compound; space group; system; functional; result; measured
silver arsenate; R3c; +1% uniaxial strain along [11-20]; GW (G0W0 from HSE06); theoretical smallest direct gap 1.963 eV; unstrained Ag3AsO4 (P-43n): band gap = 1.55 eV (powder, diffuse reflectance)
C16H22Br6F2P2Sn; P-1; -; rVV10; "density 2.329 g/cm³; mean distance to the nearest neighbour 1.389 Å; lattice constant a 7.700 Å; lattice constant b 8.756 Å; lattice constant c 10.74 Å; mean distance from the P site to its 2 nearest neighbours 1.409 Å"; -
In2Ga3P4Sb; Cm; -; DFT-PBEsol; volume 23.6 Å³/atom; -
LuLiSn2; P4/nmm; -; DFT-HSE06; bulk modulus 52 GPa; -